Simulation summary

hybrid DFT (HSE06) gives As₆Ca₃UY₂ (C2/m, No. 12) a calculated minimum direct band gap of 1.36 eV, a calculated band gap in the presence of spin-orbit coupling of 1.01 eV and a calculated spin-orbit-corrected direct band-gap energy of 1.24 eV.
r2SCAN+rVV10 predicts that Au₂K₂P₂Se₆ (C2/m, No. 12) has a calculated minimum direct band gap of 1.36 eV and a calculated band gap in the presence of spin-orbit coupling of 1.22 eV. Experiment gives it a band gap of 1.93 eV (powder, 295 K, diffuse reflectance absorption edge).